Simulation summary

| crystal | symmetry | system | measured | method | volume [Å³ per atom] |
|---|---|---|---|---|---|
| Cr3Te4 | R-3 | - | - | GGA-PBEsol | 21.7 |
| alpha-PbO2-type GeO2 | Pbcn | -1% biaxial strain in the (010) plane | unstrained GeO2 (P42/mnm): volume = 9.26 Å³/atom (diffraction) | HSE06 | 9.0 |
| Ba3GaIn2Mg3 | P-62m, hexagonal | +1% biaxial strain in the (11-20) plane | - | HSE06 | 33.3 |
| GaSiSnY | P4/mmm, tetragonal | +2% biaxial strain in the (110) plane | - | r2SCAN+D3(BJ)-ATM | 21.4 |